{"formula": "Pt3SnPbTeS", "sg": "No. 160", "case": "1 + 1 superlattice", "xc": "MACE-MPA-0 (machine-learned potential)", "atomic volume [Å3/atom]": 23.7}
{"formula": "face-centered cubic elemental silver", "xc": "WC", "atomic volume [Å3/atom]": 16.8, "lab value": "volume 17.05 Å³/atom (293 K, diffraction)"}